{"formula": "Ti5CoSb2", "sg": "I4/mcm", "xc": "DFT-PBE", "mean density of states in a window of roughly ±0.4 eV centred on EF [states/eV per atom]": 1.277}
{"formula": "rhombohedral PbTa2O6", "sg": "R3", "xc": "MS2", "remark": "doubtful: it includes the strain energy of another functional's geometry", "E_f [eV atom⁻¹]": -2.5}
{"formula": "LaMnZn2", "sg": "P4/mmm", "xc": "PET-OMat-S (machine-learned potential)", "V/N [Å3/atom]": 20}
{"formula": "Au2NiSn", "sg": "F-43m", "xc": "MACE-MPA-0 (machine-learned potential)", "E_f [eV atom⁻¹]": 0.0}
{"formula": "tetragonal CsHgIBr2", "sg": "P4/mmm", "xc": "DFT-PBE", "V/N [Å3/atom]": 39}
{"formula": "monoclinic WRe2SnTe8", "sg": "Pm", "case": "at a pressure of 6 GPa", "xc": "PBE+D3(BJ)", "mean density of states in a window of roughly ±0.4 eV centred on EF [states/eV per atom]": 0.540}
{"formula": "Ga3NPAs", "sg": "P3m1", "xc": "DFT-PBEsol", "remark": "without LO-TO splitting", "maximum zone-center phonon frequency (no LO-TO splitting) [cm-1]": 565}
{"formula": "cubic Sr2MgIrO6", "sg": "Fm-3m", "xc": "LAK", "remark": "doubtful: it includes the strain energy of another functional's geometry", "E_f [eV atom⁻¹]": -2.3}
{"formula": "orthorhombic YSc2Ga2N5", "sg": "Imm2", "case": "-1.6% [001] uniaxial strain", "xc": "DFT-r2SCAN", "calculated bandgap [eV]": 1.3}
{"formula": "rhombohedral CaZnO2", "sg": "R-3m", "xc": "LAK", "E_f [eV atom⁻¹]": -2.4}
{"formula": "monoclinic Sc5AlN6", "sg": "C2/m", "case": "-0.5% [100] uniaxial strain", "xc": "DFT-PBE", "ΔE vs. the undeformed cell [meV atom⁻¹]": 0.337, "axial stress under uniaxial loading (tensile positive) [GPa]": -1.795}
{"formula": "rhombohedral SbTaC2", "sg": "R3m", "xc": "DFT-HSE06", "calculated bandgap [eV]": 1.1}
{"formula": "hexagonal NbB2", "xc": "DFT-r2SCAN", "lowest zone-centre optic mode frequency (negative when imaginary) [cm-1]": 427.1}
{"formula": "orthorhombic HfSiO4", "sg": "Cmmm", "xc": "PBE+U", "V/N [Å3/atom]": 10, "experiment": "HfSiO4 (I41/amd): volume = 10.73 Å³/atom (diffraction)"}
{"formula": "CaAu2O4", "sg": "I41/a", "xc": "HSE06@PBE", "calculated bandgap [eV]": 3.2}
{"formula": "tetragonal SrHfB4C4", "sg": "P4/m", "xc": "revPBE", "remark": "doubtful: it includes the strain energy of another functional's geometry", "E_f [eV atom⁻¹]": -0.2}